DFT results

When rock-salt gadolinium nitride is calculated with r2SCAN, the net magnetic moment μ is 3.5 Bohr magnetons per atom. When GdN (Fm-3m) is measured, the saturation moment per atom is 3.3 μB (0 K).
We ran r2SCAN on GdFe3(BO3)4 (gadolinium iron borate) in R32 and found that its B0 is 180 GPa.
We ran vdW-DF2 on alpha-lanthanum dicarbide and found that its average volume per atom is 18 A^3/atom. In experiments on it, the volume is 16.95 Å³/atom (diffraction).
When altaite (lead telluride) is calculated with B3LYP, the isotropic modulus of rigidity is 23.4 GPa, the Young's modulus of a randomly oriented polycrystal is 57.7 GPa, the isotropic Poisson's ratio is 0.234, the elastic stiffness coefficient c11 is 91.7 GPa, the elastic stiffness coefficient c12 is 8.3 GPa and the elastic stiffness coefficient c13 is 8.3 GPa. Measurements on PbTe (Fm-3m) find a shear modulus of 23.1 GPa, a Young's modulus of 58 GPa, a Poisson's ratio of 0.26, a C11 of 125.8 GPa (10 K, measured by Houston et al.) and a C12 of 7.64 GPa (altaite, 298 K).
We ran PBE0 on monoclinic copper germanium sulfide and found that its average volume per atom is 19 A^3/atom.
We ran r2SCANh on Ca2Mg5Si8O22(OH)2 in C2/m and found that its average volume per atom is 11 A^3/atom. Experiment gives Ca2Mg5Si8O22(OH)2 (C2/m) a volume of 11.03 Å³/atom (diffraction).
We ran HSE06 on Cs2HgSn3Se8 in P212121 and found that its cell parameter a is 8.111 Å, its unit-cell parameter b is 13.621 Å and its lattice parameter c is 18.808 Å. In the lab, it shows a = 7.92, b = 12.666, c = 18.538 Å (293 K, diffraction, on the paper's own axes).
We ran r2SCAN on Th2S3 (thorium sesquisulfide) in Pnma and found that its cohesive energy per atom is 6.38 eV atom⁻¹.
When chalcopyrite cadmium germanium phosphide in I-42d is calculated with B3LYP, the cell parameter a is 5.845 Å and the lattice parameter c is 11.011 Å. Experimentally, it has a = 5.74 Å.
When H4B2O4 (tetrahydroxydiboron) in P21/c is calculated with revTPSS (remark: it relaxed far from the starting structure), the cell parameter a is 10.017 Å, the unit-cell parameter b is 7.716 Å, the lattice parameter c is 9.578 Å and the angle β between lattice vectors a and c is 133.68 °.
We ran r2SCAN+D4 on BiTeI (bismuth telluroiodide) in P3m1 and found that its average volume per atom is 39 A^3/atom.
When V2C (divanadium carbide) in Pbcn is calculated with revPBE+D3, the longitudinal acoustic velocity (vL) is 8.62 km s⁻¹, the transverse sound velocity is 4.73 km s⁻¹ and the Debye temperature is 719 K. Experimentally, VC0.5 (alloy, orthorhombic, Pbcn) has a Debye temperature of 490 K (calorimetric).
When Pb5Ge3O11 (lead germanate) in P3 is calculated with AM05, the elastic stiffness coefficient c33 is 68.1 GPa, the elastic stiffness coefficient c44 is 17.3 GPa and the elastic stiffness coefficient c66 is 19.0 GPa. Experimentally, Pb5Ge3O11 (P3) has a C33 of 93 GPa (298 K, ultrasonic pulse superposition), a C44 of 22.4 GPa (298 K, ultrasonic pulse superposition) and a C66 of 21.3 GPa (298 K, ultrasonic pulse superposition).
We ran RPBE on TaCl5 (tantalum pentachloride) in C2/m (remark: it relaxed far from the starting structure) and found that its calculated Eg^dir is 2.90 eV.
When inverse spinel copper ferrite in Imma is calculated with r2SCAN0, the net magnetic moment μ is 0.1 Bohr magnetons per atom. Experimentally, CuFe2O4 (spinel, Fd-3m) has a saturation moment per atom of 0.186 μB (0 K).
When pyrochlore neodymium zirconate is calculated with HSE06+D3 (remark: 4f levels left out), the calculated Eg^dir is 5.22 eV.
When hexagonal InGaO3 in P63/mmc is calculated with r2SCANh, the cell parameter a is 3.310 Å and the lattice parameter c is 12.007 Å. In experiments on it, a = 3.31, c = 12.039 Å (database record of J. Inorg. Nucl. Chem. 30).
We ran AM05 on orthorhombic ruthenium sesquisilicide and found that its calculated Eg^dir is 0.55 eV. In experiments on it, the band gap is 1.1 eV (300 K).
When GdRh2Si2 in I4/mmm is calculated with vdW-DF2, the average volume per atom is 18 A^3/atom.
We ran revPBE+D3 on CsCl-type TmCd in Pm-3m and found that its longitudinal acoustic velocity (vL) is 3.35 km s⁻¹, its transverse sound velocity is 1.81 km s⁻¹ and its Debye temperature is 202 K.
We ran LAK on Mn2SiO4 (manganese orthosilicate) in Pnma and found that its cell parameter a is 10.637 Å, its unit-cell parameter b is 6.286 Å and its lattice parameter c is 4.916 Å. Measurements on it find a = 10.599, b = 6.253, c = 4.901 Å (neutron powder diffraction, on the paper's own axes).
When cubic perovskite potassium manganese fluoride in Pm-3m is calculated with r2SCAN+U, the B0 is 69 GPa. As measured, KMnF3 (Pm-3m) has a bulk modulus of 64 GPa (cubic perovskite, 298 K, Murnaghan equation of state fit, X-ray diffraction under pressure).
We ran vdW-DF2 on orthorhombic cesium lead bromide (remark: it relaxed far from the starting structure) and found that its ΔEf is -1.4 eV atom⁻¹.
When AlSb (aluminum antimonide) (r2SCAN+rVV10 optimized structure) is calculated with G0W0@r2SCAN, the calculated Eg^dir is 2.60 eV. Experiment gives it a smallest direct gap of 2.32 eV.